Computed values

crystal & symmetry & system & method & remark & result & experiment \\
\hline
Ti$_2$Rh & I4/mmm & [001] axis strained uniaxially by -3% & DFT (PBEsol) & - & minimum optical phonon frequency ω$_{min}$ at the Γ point (imaginary modes negative) 179.5 cm-1 & - \\
Ba$_2$OsH$_6$ & Fm$\bar{3}$m & - & DFT (PBEsol) & - & minimum optical phonon frequency ω$_{min}$ at the Γ point (imaginary modes negative) 99.13 cm-1 & - \\
In4HgSeTe2 & P2/m & at 1 GPa & PET-MAD-S 1.6 (machine-learned potential) & - & minimum optical phonon frequency ω$_{min}$ at the Γ point (imaginary modes negative) 35.05 cm-1 & - \\
MgSnSeO$_6$ & P312 & - & DFT (PBEsol) & - & minimum optical phonon frequency ω$_{min}$ at the Γ point (imaginary modes negative) 115.7 cm-1; average high-frequency dielectric constant 3.947; direction-averaged n(0) 1.987; n$_e$ − n$_o$ -0.200 & - \\
indium vanadate-III & - & - & DFT (PBEsol) & - & minimum optical phonon frequency ω$_{min}$ at the Γ point (imaginary modes negative) 101.8 cm-1; orientation-averaged phonon thermal conductivity at room temperature 10.45 W/m·K; mean phonon thermal conductivity κ$_{ph}$ at room temperature, excluding phonon-isotope scattering 10.46 W/m·K & - \\
ZnGaSn & Fmmm & - & PET-OMat-S (machine-learned potential) & doubtful: it relaxed to a cell whose proportions differ from the given one's by over 8% & minimum optical phonon frequency ω$_{min}$ at the Γ point (imaginary modes negative) 23.94 cm-1 & - \\
Cs2InBiIBr5 & P1 & - & r2SCAN meta-GGA & doubtful & minimum optical phonon frequency ω$_{min}$ at the Γ point (imaginary modes negative) 19.17 cm-1; average high-frequency dielectric constant 5.229; direction-averaged n(0) 2.287 & - \\
BaSiN2 & I-42d & - & PET-MAD-S 1.6 (machine-learned potential) & - & minimum optical phonon frequency ω$_{min}$ at the Γ point (imaginary modes negative) 20.35 cm-1 & - \\
BeCN$_2$ & I$\bar{4}$m2 & 2.5 GPa & DFT (PBEsol) & - & minimum optical phonon frequency ω$_{min}$ at the Γ point (imaginary modes negative) 358.2 cm-1 & - \\
PtHgF6 & R-3, rhombohedral & - & r2SCAN meta-GGA & - & minimum optical phonon frequency ω$_{min}$ at the Γ point (imaginary modes negative) 99.23 cm-1; average high-frequency dielectric constant 3.323; direction-averaged n(0) 1.823; n$_e$ − n$_o$ 0.072 & - \\
2H-MoTe2 & P63/mmc & - & r2SCAN+rVV10 & - & minimum optical phonon frequency ω$_{min}$ at the Γ point (imaginary modes negative) 23.74 cm-1; orientation-averaged phonon thermal conductivity at room temperature 18.81 W/m·K; κ$_L$ perpendicular to c at room temperature 27.00 W/m·K; mean phonon thermal conductivity κ$_{ph}$ at room temperature, excluding phonon-isotope scattering 20.16 W/m·K & thermal conductivity 2.5 W/(m K) (single crystal, along c, 300 K, TDTR), thermal conductivity 19 W/(m K) (single crystal, in the basal plane, 300 K, beam-offset TDTR) \\
MgZr$_2$Au$_3$ & P4/mmm & - & HSE06 hybrid DFT & - & minimum optical phonon frequency ω$_{min}$ at the Γ point (imaginary modes negative) 56.21 cm-1 & - \\
MgTaAu2 & Pmmm & - & r2SCAN meta-GGA & - & minimum optical phonon frequency ω$_{min}$ at the Γ point (imaginary modes negative) 73.32 cm-1 & - \\
Cd3ZnSeTe3 & R3m & - & Stillinger-Weber (force field) & - & minimum optical phonon frequency ω$_{min}$ at the Γ point (imaginary modes negative) 39.61 cm-1 & - \\
LaYGaGe & Amm2 & - & HSE06 hybrid DFT & - & minimum optical phonon frequency ω$_{min}$ at the Γ point (imaginary modes negative) 99.83 cm-1 & - \\
MgAg$_2$SiSe$_4$ & Pmn2$_1$ & - & r2SCAN meta-GGA & - & minimum optical phonon frequency ω$_{min}$ at the Γ point (imaginary modes negative) 26.30 cm-1; average high-frequency dielectric constant 6.055; direction-averaged n(0) 2.461 & - \\